{"formula": "moncheite (PtTe2)", "xc": "r2SCAN meta-GGA", "ħω_p,a [eV]": 3.5, "plasma frequency ωp along c [eV]": 3.6, "experiment": "plasma energy 3.43 eV (in the basal plane, 10 K, Drude-Lorentz fit to infrared conductivity), plasma energy 3.43 eV (in the basal plane, at 10 K, from infrared reflectivity, on a single crystal)"}
{"formula": "ZnMgSe2", "sg": "P3m1, no. 156", "case": "electron transport", "xc": "HSE06+SOC", "S at carrier concentration 1e+18 cm⁻³ and T = 600 K [uV/K]": -332, "S at carrier concentration 1e+19 cm⁻³ and T = 600 K [uV/K]": -152, "S at carrier concentration 1e+20 cm⁻³ and T = 600 K [uV/K]": -64}
{"formula": "InGa2Te3", "sg": "C2/m", "xc": "r2SCAN and r2SCAN+rVV10", "maximum polar LO phonon wavenumber [cm^-1]": 242}
{"formula": "rutile MgF2", "case": "electron transport", "xc": "r2SCAN+SOC", "S at carrier concentration 1e+18 cm⁻³ and T = 900 K [uV/K]": -556, "S at carrier concentration 1e+19 cm⁻³ and T = 900 K [uV/K]": -359, "S at carrier concentration 1e+20 cm⁻³ and T = 900 K [uV/K]": -174}
{"formula": "YWN3", "sg": "Pm", "case": "at 600 K", "xc": "r2SCAN meta-GGA", "upper cut-off frequency enclosing 50% of the integrated spectral thermal conductivity κ(ω) [cm^-1]": 74, "upper cut-off frequency enclosing 90% of the integrated spectral thermal conductivity κ(ω) [cm^-1]": 205}
{"formula": "MnInO3", "sg": "P63cm", "case": "at 600 K", "xc": "r2SCAN+U", "a-axis lattice thermal conductivity [W/m·K]": 2.8, "lattice thermal conductivity along [010] [W/m·K]": 2.8, "κL,c [W/m·K]": 3.7}
{"formula": "PtGeS4", "sg": "C2/m, no. 12", "xc": "r2SCAN and r2SCAN+rVV10", "electronic part of the relative permittivity (εel)": 9.49, "ε_ionic": 4.17, "optical refractive index": 3.08, "optical anisotropy Δn": 0.826, "reflectivity below the band gap": 0.260, "electronic polarizability [Å³ per formula unit]": 20.7}
{"formula": "Gd3La13O24", "sg": "C2, no. 5", "xc": "r2SCAN meta-GGA", "constant-volume specific heat (Cv, 298 K) [J/(g K)]": 0.323}